First-principles data

formula; symmetry; case; method; remark; atomic volume [Å³ per atom]; lab value
trigonal IKPtS6; P312; -; PBEsol; -; 26.9; -
rhombohedral ordered Sn0.25Si0.25Ge0.5; R3m; under biaxial strain of +3% in the (0001) plane; SevenNet-l3i5 (machine-learned potential); -; 26.1; -
tetragonal ordered Ru2Hf0.5Ti0.5Si2; P4/mmm; -; PET-OMat-S (machine-learned potential); -; 15.4; -
CrNiAs; P-62m; -; CHGNet 0.3.0 (machine-learned potential); -; 13.5; volume 13.09 Å³/atom (diffraction)
Zr2VRu3Si3; Amm2; +3% uniaxial strain along [001]; PBEsol; -; 15.0; -
monoclinic CuO3Zn2; Cm; -; RPBE; doubtful; 12.7; -
trigonal GaIn2Sb4Sc; P3m1; -; MACE-MPA-0+D3(BJ) (machine-learned potential); -; 33.2; -
orthorhombic Ge2HfNbO8; C222; under uniaxial strain of +1.2% in the [010] direction; PBE; -; 12.9; -
monoclinic Bi3BrSe4; C2/m; under uniaxial strain of +0.8% in the [010] direction; SevenNet-l3i5+D3(BJ) (machine-learned potential); -; 28.3; -
tetragonal AlN2Y; P4/mmm; -; PBEsol; -; 11.9; -
AlBNAs; P-6m2; -1% uniaxial strain along [11-20]; PBE+D3(BJ); -; 14.8; -
monoclinic Al2InN4Sb; Pm; -; PBEsol; -; 13.5; -